PBEsol+DMFT at 600 K, paramagnetic run on Ca2CoO4 in I4/mmm, double counting: following, kelvin: 600 finished: PM-state E_gap (DMFT) = 0.0 eV, mass renormalisation factor within DMFT = 3.0, DMFT electronic specific heat coefficient per formula unit = 44.8 mJ/(mol K²), largest PM-state long-lived site magnetic moment along one axis calculated with DMFT = 1.0 μ_B, maximum instantaneous local moment along a single axis (DMFT) = 1.59 μ_B
r²SCAN run on NiGa5 in I4/mcm finished: shear modulus μ = 53 GPa, Young's modulus = 133 GPa
the RPA on formation and cohesion (on PBEsol's orbitals) run on AlTiNi₂ in Fm-3m, cubic (remark: from hcp Ti) finished: energy of formation from the elements within the RPA = -0.60 eV per atom
r²SCAN+rVV10 run on BiZnK in P6₃/mmc, hexagonal finished: shear modulus μ = 18 GPa, Young's modulus = 43 GPa
r²SCAN run on Os₄RuCoRe₂ in Amm2, orthorhombic finished: magnetic moment = 0.0 μB/atom
r²SCAN+U run on MoNaCs₂F₆ in Fm-3m, cubic finished: computed bandgap energy = 5.0 eV
r²SCAN+rVV10 run on Rb₃SbBrCl₅ in P1, triclinic finished: density = 3.06 g/cm3, energy relative to competing phases = 32 meV atom⁻¹, cohesive energy per atom = 3.08 eV per atom
PBEsol, harmonic run on Lu₂TlFrSe₄ in P2/m, monoclinic, element: Tl finished: PBEsol frequency of the lowest zone-center optical mode (imaginary given as negative) = -26 cm⁻¹, ω_max(Γ) (PBEsol, no NAC) = 174 cm⁻¹, lowest cell-doubling zone-boundary phonon frequency from PBEsol (imaginary frequencies given as negative) = -30 cm⁻¹, GGA-PBEsol frequency of the leading phonon instability (negative, 0 if absent) = -30 cm⁻¹, maximum lattice vibrational frequency at the PBEsol level = 194 cm⁻¹
r²SCAN+D4 run on GeAsSe in P2221 finished: volume per atom = 26 Å^3/atom; vs observed: GeAsSe (Pnna): volume 24.94 Å³/atom (diffraction)
r²SCAN+rVV10 run on Cu2O in Pn-3m finished: formation energy = -0.5 eV per atom; vs observed: formation enthalpy -168.6 kJ/mol (cuprite, 298 K)
r²SCAN run on InMnCl₃ in Pm-3m, cubic finished: computed direct band gap = 3.61 eV
r²SCAN run on ScTaC2 in R-3m finished: magnetic moment = 0.0 μB/atom
r²SCAN+U run on VCrBr₄ in C2/c, monoclinic finished: formation energy = -1.1 eV per atom
r²SCAN run on Pt₂FeMnSb₂ in P-4m2, tetragonal finished: density = 10.39 g/cm3, energy relative to competing phases = 105 meV atom⁻¹, cohesive energy per atom = 4.47 eV per atom, total DOS at the Fermi energy = 0.51 per eV per atom
HSE06 run on Nb₂Tl₅S₄Br₉ in Immm, orthorhombic finished: computed bandgap energy = 2.6 eV
r²SCAN run on NiCaSb in P2₁3, cubic finished: magnetic moment = 0.0 μB/atom